{"compound": "wurtzite BeTe", "system": "(0001)-plane biaxial strain: +1.5%, cell clamped out of plane", "method": "vdW-DF-cx", "energy relative to the unstrained cell [meV/atom]": 8.761, "mean in-plane stress, positive in tension [GPa]": 3.216}
{"compound": "In6P5As", "space_group": "Cm", "method": "LAK", "calculated smallest direct gap [eV]": 1.499}
{"compound": "NbSnS3Se", "space_group": "P3m1", "method": "r2SCAN+rVV10", "density of states within about 0.2 eV of the Fermi level [states/eV per atom]": 0.390}
{"compound": "MnFeCoNi", "space_group": "P4mm", "method": "PBEsol", "remark": "without LO-TO splitting", "highest zone-center phonon frequency [cm-1]": 293}
{"compound": "Ge2SbAlS5", "space_group": "P3m1", "system": "at 1 GPa", "method": "rev-vdW-DF2", "volume [Å³/atom]": 20.1}
{"compound": "rocksalt AgBr", "space_group": "Fm-3m", "method": "GW (G0W0 from PBE)", "calculated smallest direct gap [eV]": 3.648, "experimental value": "AgBr (phase not stated): smallest direct gap = 4.44 eV (4.2 K, exciton peak plus binding energy, optical absorption)"}
{"compound": "ZrPtSe4", "space_group": "P2/m", "system": "+1.12% shear strain between [001] and [010]", "method": "rev-vdW-DF2", "energy relative to the unstrained cell [meV/atom]": 0.264, "shear stress [GPa]": 0.315}
{"compound": "Ga3AlP4", "space_group": "R3m", "system": "3 GPa", "method": "r2SCAN+rVV10", "hole mass (harmonic mean over directions) [m_e]": 0.289}
{"compound": "HfO2", "space_group": "P42/nmc", "system": "uniaxially strained by -1% along [001]", "method": "PBE", "calculated band gap [eV]": 4.61, "experimental value": "unstrained HfO2 (monoclinic, P21/c): band gap = 5.8 eV"}
{"compound": "AsI3", "space_group": "R-3", "system": "uniaxially strained by -1.6% along [1-100]", "method": "rev-vdW-DF2", "volume [Å³/atom]": 36.5, "experimental value": "unstrained AsI3 (R-3): volume = 40.19 Å³/atom (diffraction)"}
{"compound": "hexagonal InGaO3", "space_group": "P63/mmc", "system": "at 3 GPa", "method": "PBE", "calculated band gap [eV]": 1.71, "experimental value": "InGaO3 (β-Ga2O3 type, C2/m) at ambient pressure: band gap = 3.3 eV (approximate)"}
{"compound": "Ce3HfO8", "space_group": "P4/mmm", "system": "1.5 GPa", "method": "PET-OMat-S (machine-learned potential)", "volume [Å³/atom]": 12.8}